[PBE] 3C-SiC in F-43m, +3% biaxial strain in the (110) plane, other dimensions held: conduction-band effective mass = 0.30 m0; vs experiment: unstrained SiC (zincblende, F-43m): electron mass 0.31 m_e
[GW (G₀W₀@PBE)] ScInN2 in P-4m2, +1% biaxial strain in the (001) plane: calculated electronic band gap = 2.12 eV
[HSEsol] akimotoite (MgSiO3) in R-3: calculated lowest direct bandgap = 8.043 eV; vs experiment: MgSiO3 (enstatite, Pbca): band gap 8.8 eV (300 K, normal-incidence specular reflectance)
[RPBE] hexagonal close-packed titanium: DOS near E_F (about ±0.2 eV) = 1.115 states/eV per atom, mean Fermi velocity ⟨v_F⟩ = 2.539 10⁵ m/s, Drude plasma energy ħω_p averaged over directions = 3.704 eV, free-carrier plasma energy in the ab plane = 3.664 eV, Drude ħω_p (c-axis component) = 3.782 eV, direction-averaged ρλ = 12.10 10⁻¹⁶ Ω m²; vs experiment: plasma energy 2.52 eV (Drude fit by eye to infrared optical constants)
[PBEsol] PtPb in P6_3/mmc, #194: crystallographic density D_x = 15.22 g/cm3, average distance from each atom to its closest neighbor = 2.786 Å, cell length a = 4.304 Å, unit-cell parameter c = 5.470 Å, average distance from the Pb site to its 6 nearest neighbors = 2.837 Å; vs experiment: a = 4.258, c = 5.467 Å (anti-NiAs type, 298 K)
[non-SCC DFTB (tight binding)] w-BN in P63mc, -1.2% biaxial strain in the (10-10) plane: calculated lowest direct bandgap = 8.728 eV; vs experiment: BN (hexagonal (layered), P63/mmc): smallest direct gap 6.42 eV (film, 300 K, photocurrent excitation spectroscopy)
[GLLB-SC] CaMg2As2 in P-3m1, #164, cell parameters taken from CaMg2Sb2: directionally averaged hole effective mass (harmonic mean) = 0.322 m0
[PBE] rock-salt sodium iodide: elastic modulus C44 = 6.98 GPa, polycrystalline Poisson's ratio ν (Hill average) = 0.268, longitudinal sound velocity v_l (polycrystalline) = 2.712 km s⁻¹, polycrystalline transverse sound velocity = 1.528 km s⁻¹, θ_D^el = 154.9 K; vs experiment: C44 7.42 GPa (NaCl type, single crystal, 298 K, adiabatic), Poisson's ratio 0.28, longitudinal speed of sound 2.72 km/s (298 K), transverse speed of sound 1.518 km/s (NaCl structure, polycrystal, derived from elastic constants and density, VRH average), Debye temperature 163 K (from elastic constants)
[r²SCAN] Au (gold) in Fm-3m, #225: DOS near E_F (about ±0.2 eV) = 0.271 states/eV per atom, mean Fermi velocity ⟨v_F⟩ = 14.21 10⁵ m/s, Drude plasma energy ħω_p averaged over directions = 9.138 eV, direction-averaged ρλ = 8.517 10⁻¹⁶ Ω m²; vs experiment: plasma energy 8.6 eV (Drude fit to optical data)
[PET-OMat-S+D3(BJ) (machine-learned potential)] half-Heusler lithium zinc arsenide: orientation-averaged phonon thermal conductivity at room temperature = 8.076 W/mK, directionally averaged lattice thermal conductivity at room temperature without isotope scattering = 8.275 W/mK
[TASK] ScGaN2 in R-3m, #166, P = 16 GPa: directionally averaged hole effective mass (harmonic mean) = 0.663 m0
[r²SCAN] rhombohedral barium titanate in R3m, #160, -3% strain applied along the [0001] axis (remark: doubtful: the result may have an error that comes from the set-up or the analysis): conduction-band effective mass = 1.12 m0; vs experiment: BaTiO3 (P4mm): electron mass 6.5 m_e (n-type)